Computed values

crystal & space group & functional & calculated smallest valence-to-conduction band separation at the same k-point [eV] & experiment \\
\hline
NaNbO$_3$ & R32 & DFT-r2SCAN & 2.84 & NaNbO3 (Pbcm): smallest direct gap = 4.45 eV (295 K, spectroscopic ellipsometry) \\